compound & space group & method & mean atomic volume [Å³ per atom] & measured \\
\hline
N$_2$TeS$_3$ & Pnma & r²SCAN+D4 & 22.9 & - \\
GdCs$_5$S$_4$ & P4$_2$/nmc & PBE & 44.5 & - \\
TaHfB$_4$ & P6/mmm & r2SCAN & 9.5 & - \\
BiPd$_2$La$_2$Sb & P3m1 & r2SCAN & 26.0 & - \\
SbTe$_2$ & C2/m & r2SCAN & 34.9 & - \\
tetradymite-type Sb$_2$Te$_2$Se & R$\bar{3}$m & PBE & 33.0 & volume 30.32 Å³/atom (302 K, diffraction) \\
Sr2PbO4 & Pbam & r2SCAN & 15.7 & volume 15.47 Å³/atom (diffraction) \\
NiPa$_2$AsP & P6$_3$/mmc & r2SCAN & 19.5 & - \\
AgKCs$_4$As$_2$ & P6$_3$/mmc & r²SCAN+rVV10 & 41.3 & - \\
KGeRuO5 & C2/c & r2SCAN & 12.9 & - \\
CuNaK$_2$O$_2$ & P4$_2$/mnm & PBE & 20.4 & - \\
SrFe2Al9 & P6/mmm & r2SCAN & 17.7 & - \\